First-principles data

cubic Mg2 Si1 (space group Fm-3m, cubic)
functional: PBEsol
energy of formation: -0.16 eV/atom
measured: formation enthalpy = -67 kJ/mol

KIn(TeO3)2 (space group Pnma)
functional: HSE06
computed least direct gap: 4.29 eV

B2 TmZn
functional: HSE06+D3
bulk modulus: 75 GPa
measured: bulk modulus = 70.7 GPa (300 K)

orthorhombic Ba2 In1 Te5 Y1 (space group Cmc2<sub>1</sub>, orthorhombic)
functional: HSE06, corrected for spin-orbit coupling
computed band gap: 1.20 eV
measured: band gap = 1.36 eV (powder, diffuse reflectance)

filled skutterudite CeFe4P12
functional: PBE+D3
isotropic shear modulus: 143 GPa
isotropic Young's modulus: 337 GPa
isotropic Poisson's ratio: 0.180
elastic constant C11: 382 GPa
elastic constant C12: 71.6 GPa
elastic constant C13: 71.6 GPa

monoclinic Br1 In1 Sb2 Se4 (space group C2/m, monoclinic), geometry from r2SCAN plus rVV10 nonlocal correlation
functional: G0W0 from r2SCAN, plus r2SCAN's shift by spin-orbit coupling
computed least direct gap: 1.72 eV
measured: band gap = 1.35 eV (UV-vis diffuse reflectance)

fcc Sr
functional: BEEF-vdW
isotropic shear modulus: 5.88 GPa
isotropic Young's modulus: 14.8 GPa
isotropic Poisson's ratio: 0.255
elastic constant C11: 12.9 GPa
elastic constant C12: 8.6 GPa
elastic constant C13: 8.6 GPa
measured: shear modulus = 6.03 GPa, Young's modulus = 15.7 GPa, Poisson's ratio = 0.284, C11 = 17 GPa (from measured phonon spectra), C12 = 9.9 GPa (single crystal, 298 K)

tolbachite (CuCl<sub>2</sub>) (space group C2/m, monoclinic)
functional: LAK
energy of formation: -0.93 eV/atom
measured: formation enthalpy = -220.1 kJ/mol (298 K)

cubic N1 Tb1 (space group Fm-3m, cubic)
functional: LDA
elastic constant C33: 394 GPa
elastic constant C44: 122 GPa
elastic constant C66: 122 GPa

monoclinic Co1 Li3 Mn1 Ni1 O6 (space group C2, monoclinic)
functional: vdW-DF-cx
volume: 8.3 Å³/atom

alpha-Ti<sub>3</sub>AlC<sub>2</sub>
functional: LDA
energy of formation: -0.85 eV/atom

orthorhombic PbCl<sub>2</sub>
functional: vdW-DF-cx
computed least direct gap: 3.87 eV
measured: band gap = 4.88 eV (orthorhombic, 298 K)

B2 CoAl (space group Pm-3m, cubic)
functional: PBEsol
volume: 11.3 Å³/atom

ZB GaAs
functional: HSE06
static permittivity: 12.9
measured: static permittivity = 12.5 (zincblende, 300 K)

rock-salt RbF (space group Fm-3m, cubic)
functional: r2SCAN+rVV10
elastic constant C33: 73.2 GPa
elastic constant C44: 8.5 GPa
elastic constant C66: 8.5 GPa
measured: C44 = 9.3 GPa (295 K)

monoclinic Bi4 Cs1 Te6 (space group C2/m, monoclinic)
functional: r2SCAN
energy of formation: -0.44 eV/atom

trigonal Na2 O3 S1 (space group P-3, trigonal)
functional: PBE
computed band gap: 4.86 eV

orthorhombic Cs1 O3 V1 (space group Pbcm, orthorhombic)
functional: vdW-DF3-opt2
volume: 18.9 Å³/atom
measured: volume = 19.11 Å³/atom (diffraction)

BeI2 (space group I41/acd)
functional: rVV10
lattice constant a: 12.173 Å
lattice constant c: 21.506 Å
measured: a = 12.19, c = 21.325 Å (diffraction)

perovskite KMgF<sub>3</sub>
functional: PBE0
remark: the highest of several
LO phonon at Γ: 546 cm⁻¹

monoclinic Nb1 Se3 (space group P2<sub>1</sub>/m, monoclinic)
functional: LAK
volume: 23.7 Å³/atom
measured: volume = 21.30 Å³/atom (diffraction)

hcp Dy (space group P6<sub>3</sub>/mmc, hexagonal)
functional: SCAN
remark: 4f moments left out
net moment: 0.20 μB/atom
measured: saturation moment per atom = 10.33 μB (low-temperature saturation magnetization)

hexagonal Pb1 Pt1 (space group P6<sub>3</sub>/mmc, hexagonal)
functional: OFR2
volume: 22.0 Å³/atom
measured: volume = 21.49 Å³/atom (diffraction)

D022 TaAl3 (space group I4/mmm)
functional: MS2
volume: 15.6 Å³/atom
measured: volume = 15.75 Å³/atom (293 K, diffraction)